Compound, Space group, Case, Theory, Remark, Result, lab value
3R-NbS2, -, -, GFN1-xTB (tight binding), doubtful: it relaxed to a cell whose proportions differ from the given one's by over 8%; without LO-TO splitting, highest optical phonon frequency at Γ 344 cm^-1, "highest zone-centre phonon = 450 cm⁻¹ (3-layer polytype, Raman spectroscopy)"
Cd5OSe4, "I-4m2, #119", same cell size and shape as Cd5OS4, r2SCAN+D3(BJ), -, computed Eg 1.01 eV, -
Ag2ZnSiS2Se2, "Fmm2, #42", -, r2SCAN meta-GGA, -, computed Eg 0.99 eV, -
tantalum niobium arsenide (TaNbAs4), "Cm, #8", uniaxial [001] strain of -3%, SCAN, -, computed Eg 0.00 eV, -